Simulation summary

SrO (space group P4/nmm) was studied in optB88-vdW, where its V/N equals 17 A^3/atom. Experimentally, SrO (Fm-3m) has a volume of 17.18 Å³/atom (diffraction).

Within MACE-MPA-0 (machine-learned potential), orthorhombic indium gallium sulfide (InGaS2) (space group I222, no. 23) is found to have a V/N of 24 A^3/atom.

trigonal Zn6S3Se2Te (space group P3m1, no. 156) was studied in HSE03, where its computed energy gap equals 1.0 eV.

6H-germanium carbide (starting from P63mc structure 1) was studied in GFN1-xTB (tight binding), where its bulk modulus B equals 160 GPa.

rhombohedral cadmium zinc aluminum oxide (CdZn2Al2O6) (space group R3m, no. 160) was studied in DFT-PBE, where its formation energy from the elements equals -1.9 eV/atom.

Within PW91, layered perovskite distrontium titanate (ε_biax = -2% in the (110) plane) (remark: doubtful) is found to have a hole eff. mass (directional harmonic avg.) of 1.496 m_e.

monoclinic Al3B4N7 (space group Cm, no. 8) (at 2 gigapascals) was studied in DFT (LDA), where its computed minimum direct band gap equals 3.179 eV.

Within DFT-r2SCAN, orthorhombic manganese nickel fluoride (MnNiF4) (space group Cmmm, no. 65) (uniaxially strained by -2.4% along [100]) is found to have a magnetic moment per atom of 0.5 Bohr magnetons per atom.